| formula | symmetry | system | theory | result | experimental value |
|---|---|---|---|---|---|
| Gd1 Li1 O2 | Pnma, No. 62 | - | PBE+U | unit-cell edge length a 11.45 angstrom; lattice constant b 3.459 angstrom; cell length c 5.355 angstrom | a = 11.34, b = 3.448, c = 5.326 Å (diffraction, on the paper's own axes) |
| Ca1 Zn2 | P6/mmm, No. 191 | (0001) plane strained biaxially by -2% | r²SCAN | unit-cell edge length a 4.349 angstrom; cell length c 3.924 angstrom; ρ 4.413 g/cm^3; average distance from each atom to its closest neighbor 2.736 angstrom; shortest Zn–neighbor distance in the first coordination shell 2.511 angstrom; largest Zn–ligand distance in the first coordination shell 2.511 angstrom | - |